We ran vdW-DF2 on Hg$_3$AsS$_4$Br [P6$_3$mc, #186] and found that its volume is 29 Å3/atom.

When monoclinic potassium lutetium tungstate is calculated with MS2, the calculated lowest direct bandgap is 3.80 eV.

When zinc-blende ZnSe [F-43m] is calculated with r²SCAN+rVV10, the heat of formation is -0.8 eV/atom. When it is measured, the formation enthalpy is -164.54 kJ/mol (298 K).

We ran PBE on EuZnGeS4 [Fddd] (remark: in its own antiferromagnetic order) and found that its net magnetic moment μ is 0.0 Bohr magnetons per atom.

When Pb [Fm-3m] is calculated with PBE0, the cell parameter a is 4.979 angstrom. When Pb (Fm-3m) is measured, a = 4.939 Å (fcc, 293 K).

We ran G0W0 from r²SCAN, plus r²SCAN's shift by spin-orbit coupling on zinc-blende gallium antimonide [F$\bar{4}$3m, #216] (lattice parameters and atomic positions from r2SCAN+rVV10) and found that its calculated energy gap is 0.7 eV. Experimentally, it has a band gap of 0.7 eV (ZnS type, 298 K).

We ran HSE06+D3 on Dy$_3$Ga$_5$O$_{12}$ garnet and found that its cell parameter a is 12.180 angstrom. In the lab, it shows a = 12.32 Å (garnet).

When Ba$_2$YInSe$_5$ [Cmc2$_1$, #36] is calculated with r²SCAN+D4, the heat of formation is -1.9 eV/atom.

When cubic cesium silver bismuth chloride is calculated with RPBE, the incompressibility is 16 GPa.

When matlockite-type bismuth oxychloride is calculated with r²SCAN0 (remark: the highest polar mode's), the transverse optical phonon frequency at the Γ point is 513 cm⁻¹.

We ran rVV10 on V$_5$Ge$_3$ [I4/mcm, #140] and found that its local spin moment on V is 0.00 μ_B.

When C15 ZrFe2 [Fd-3m] is calculated with vdW-DF3-opt2, the local spin moment on Zr is 0.34 μ_B and the local spin moment on Fe is 1.79 μ_B. Experimentally, it has an ordered moment of 0.32 μB (for Zr, opposite to the moments of iron, at 4.2 K, by polarised neutron diffraction, on a single crystal) and an ordered moment of 1.56 μB (MgCu2 type, for Fe).

When orthorhombic Ag$_8$SiS$_6$ is calculated with vdW-DF2 (remark: it relaxed far from the starting structure), the heat of formation is -0.3 eV/atom.

We ran r²SCANh on 2H-tin disulfide and found that its electronic contribution to the dielectric constant is 5.83. When SnS2 (P-3m1) is measured, the electronic permittivity is 7.6 (in the basal plane, infrared reflectivity).

When samarium aluminate [Pnma, #62] is calculated with optB86b-vdW, the heat of formation is -3.5 eV/atom. As measured, it has a formation enthalpy of -1790 kJ/mol (perovskite, 298 K).

When half-Heusler HfPdSn [F-43m] is calculated with PBE+D3, the calculated lowest direct bandgap is 1.28 eV.

We ran B3LYP on alpha-zirconium and found that its isotropic shear modulus is 49.3 GPa, its Young's modulus (isotropic average) is 126 GPa, its ν (polycrystalline) is 0.281, its single-crystal elastic constant C11 is 162 GPa, its single-crystal elastic constant C12 is 60.5 GPa and its single-crystal elastic constant C13 is 63.0 GPa. Experiment gives it a shear modulus of 35 GPa (hcp), a Young's modulus of 95 GPa (293 K), a Poisson's ratio of 0.323 (298 K, ultrasonic sound velocities), a C11 of 143.4 GPa (single crystal, ultrasonic), a C12 of 72.8 GPa (single crystal, ultrasonic) and a C13 of 67 GPa (single crystal).

We ran r²SCAN+rVV10, corrected for spin-orbit coupling on LaVI$_5$O$_{16}$ [P2$_1$/c, #14] and found that its heat of formation is -1.1 eV/atom.

When barium zinc fluoride [Cmc2$_1$, #36] is calculated with r2SCAN, the electronic contribution to the dielectric constant is 2.40.

We ran PET-OMat (a learned potential that was trained on PBE), at its own relaxed structure and not DFT's on L12 PdCu$_3$ [Pm$\bar{3}$m, #221] and found that its volume is 13 Å3/atom. When it is measured, the volume is 12.56 Å³/atom (diffraction).

We ran SCAN on γ-CuTi-type TiAg and found that its volume is 17 Å3/atom. As measured, TiAg (P4/mmm) has a volume of 17.17 Å³/atom (diffraction).

When CuSe$_3$Br [Pmna, #53] is calculated with LDA, the incompressibility is 27 GPa.

We ran HSEsol on aluminum iodide [P2$_1$/c, #14] and found that its heat of formation is -0.7 eV/atom. Experiment gives it a formation enthalpy of -313.8 kJ/mol (298 K).

When orthorhombic barium bromide (lattice parameters and atomic positions from r2SCAN+rVV10) is calculated with HLE17, the calculated lowest direct bandgap is 5.33 eV.

We ran rVV10 on hexagonal rhenium diboride [P6$_3$/mmc, #194] and found that its longitudinal velocity of sound is 7.46 km s⁻¹, its S-wave velocity V$_S$ is 4.67 km s⁻¹ and its Debye temperature (Θ$_D$) is 723 K. As measured, ReB2 (P63/mmc) has a Debye temperature of 731 K (hexagonal ReB2 type, 295 K, from elastic constants, resonant ultrasound spectroscopy).

When RbBa2P5O15 [Pc] is calculated with optB86b-vdW, the heat of formation is -2.6 eV/atom.

When aluminum molybdate [P2$_1$/c, #14] is calculated with r²SCAN+D4, the cell parameter a is 15.396 angstrom, the b-axis lattice constant is 9.029 angstrom, the c-axis lattice parameter is 15.355 angstrom and the β is 109.14 deg.

When CsTmCdTe$_3$ [Cmcm, #63] is calculated with r²SCANh (remark: 4f levels left out), the calculated energy gap is 2.4 eV. Experimentally, CsTmCdTe3 (Cmcm) has a band gap of 2.01 eV (orthorhombic).

When MnV2O4 [Fd-3m] is calculated with PBE, the volume is 11 Å3/atom. In experiments on MnV2O4 (Fd-3m), the volume is 11.04 Å³/atom (diffraction).

We ran vdW-DF2 on kyawthuite (BiSbO4) [C2/c] and found that its cell parameter a is 12.362 angstrom, its b-axis lattice constant is 5.079 angstrom, its c-axis lattice parameter is 5.739 angstrom and its β is 104.41 deg. In the lab, it shows b = 4.878 Å (single crystal, single-crystal XRD, on the paper's own axes).

We ran HSE06 on MnPd [Pm-3m] (remark: in its own antiferromagnetic order) and found that its net magnetic moment μ is 0.0 Bohr magnetons per atom.

We ran r2SCAN on barium magnesium fluoride [Cmc2$_1$, #36] and found that its cell parameter a is 4.119 angstrom, its b-axis lattice constant is 14.456 angstrom and its c-axis lattice parameter is 5.811 angstrom. In experiments on it, a = 4.119, b = 14.463, c = 5.812 Å (10 K, synchrotron powder diffraction, on the paper's own axes).